Computed values

formula & space group & case & functional & v$_L$ (polycrystal) [km/s] & shear sound speed (polycrystalline) [km/s] & θ$_D$ from elastic constants [K] & experiment \\
\hline
NbRh$_3$ & #221 & - & PET-OMat-S (machine-learned potential) & 6.117 & 3.476 & 468.4 & - \\
cubic SrHfO$_3$ & - & - & MACE-MPA-0 (machine-learned potential) & 6.344 & 3.669 & 500.8 & SrHfO3 (orthorhombic perovskite, Pnma): longitudinal speed of sound = 6118 m/s, or 6.118 km/s (ceramic, 298 K, 91% dense, ultrasonic pulse-echo), transverse speed of sound = 3531 m/s (ceramic, 298 K, 91% dense, ultrasonic pulse-echo), Debye temperature = 490 K (ceramic, from elastic constants, 91% dense, ultrasonic pulse-echo) \\
ScN & Fm-3m & on the lattice of InN & WC & 8.490 & 5.463 & 768.2 & unstrained ScN (Fm-3m): Debye temperature = 721 K \\
B2 CoTi & #221 & - & MACE-MPA-0 (machine-learned potential) & 5.713 & 2.495 & 354.3 & Debye temperature = 400 K (from elastic constants, quoted from Siethoff) \\
ordered Ba$_{0.25}$Ca$_{0.75}$ & #225 & - & MACE-MPA-0 (machine-learned potential) & 3.124 & 1.637 & 151.7 & - \\
SrHg & #221 & - & SevenNet-l3i5 (machine-learned potential) & 2.582 & 1.440 & 149.6 & - \\
C15 TaV$_2$ & - & - & PET-OMAD-S (machine-learned potential) & 4.762 & 2.127 & 292.4 & Debye temperature = 295 K (polycrystal, from elastic constants, resonant ultrasound spectroscopy) \\
K$_2$NaYF$_6$ & #225 & - & PET-MAD-S 1.6+D3(BJ) (machine-learned potential) & 4.571 & 2.277 & 299.9 & - \\
NaSbF$_6$ & #225 & - & PET-OMAD-S (machine-learned potential) & 3.358 & 1.772 & 221.9 & - \\
rock-salt PbTe & #225 & - & GFN1-xTB (tight binding) & 4.206 & 2.316 & 246.8 & longitudinal speed of sound = 2900 m/s (NaCl type), transverse speed of sound = 1610 m/s (rock-salt, ultrasonic), Debye temperature = 168 K (rocksalt, single crystal, calorimetric, thermal relaxation calorimetry) \\
YAl2 & Fd-3m & - & PET-OMat-S (machine-learned potential) & 6.362 & 3.980 & 478.0 & Debye temperature = 289 K (MgCu2 type, from Bloch-Grüneisen fit to resistivity, Bloch-Grüneisen resistivity fit) \\
ordered AgI$_{0.75}$Cl$_{0.25}$ & #221 & - & PET-MAD-S 1.6+D3(BJ) (machine-learned potential) & 2.952 & 1.355 & 152.2 & - \\